| formula | space group | experimental value | theory | incompressibility [GPa] |
|---|---|---|---|---|
| MoSrBa2O6 | P21/c, monoclinic | - | r2SCAN | 111 |
| CaSrSeS | R3m, rhombohedral | - | r2SCAN+rVV10 | 54 |
| TaAl2CuN4 | P-3m1, trigonal | - | r2SCAN | 211 |
| Al4Si3O12 | I-42d, tetragonal | - | r2SCAN | 213 |
| Hg8Mg2SeS9 | P-4, tetragonal | - | r2SCAN+rVV10 | 60 |
| PtCo3 | Pm-3m, cubic | - | r2SCAN | 207 |
| ordered Hf0.75Ti0.25C | R-3m, rhombohedral | - | r2SCAN | 246 |
| manganese(II) metasilicate | C2/c, monoclinic | bulk modulus 88 GPa (clinopyroxene HP-C2/c, high-pressure phase) | r2SCAN+U | 93 |
| epsilon-Bi2O3 | Pccn | Bi2O3 (alpha, monoclinic, P21/c): bulk modulus 85.4 GPa (powder, 300 K, high-pressure synchrotron XRD) | r2SCAN | 28 |
| MoNb2O3 | P4/mmm, tetragonal | - | PBEsol | 273 |
| Ba2Sb | I4/mmm, tetragonal | - | PBEsol | 25 |
| LiCsTe | P4/nmm, tetragonal | - | r2SCAN+rVV10 | 19 |
| Al2Mo3O12 | Ia-3d | - | r2SCAN+U+rVV10 | 70 |
| AgSb2O6 | Imma, orthorhombic | - | r2SCAN | 120 |
| MoSeS | P-6m2 | - | r2SCAN | 39 |
| gamma′-Co3Ti | - | - | r2SCAN | 201 |
| Hf2LaN3 | P-3m1, trigonal | - | PBEsol | 215 |
| TaCuO3 | R-3c, rhombohedral | - | r2SCAN+U | 225 |
| Ca3SiO | Pm-3m, cubic | - | PBEsol | 66 |
| Lu2O2Te | Pnma | - | r2SCAN | 94 |
| GaCuCs2As2 | P42/m, tetragonal | - | r2SCAN+rVV10 | 25 |
| CaCo3As8O16 | P-4b2 | - | r2SCAN+U | 61 |
| Cu2ThO4 | I41/a | - | r2SCAN+U | 179 |
| AlHf4NaSb2N2 | P63/mmc, hexagonal | - | r2SCAN+rVV10 | 107 |
| MnFeIr2 | Cmcm | - | r2SCAN | 215 |
| Rb2CuSb | Cmcm | - | r2SCAN | 17 |
| Ag2CdSiS4 | P21/c | - | r2SCAN | 40 |
| Ga5Bi3O12 | Ia-3d, cubic | - | r2SCAN | 163 |
| iron(III) oxyfluoride | Cmmm, orthorhombic | - | r2SCAN+U | 157 |
| Zr3Y5N8 | R-3m, rhombohedral | - | r2SCAN+rVV10 | 208 |
| Sc6C3N10 | C2/m, monoclinic | - | r2SCAN | 142 |
| Bi5Ba4As2 | P2/m, monoclinic | - | r2SCAN+rVV10 | 39 |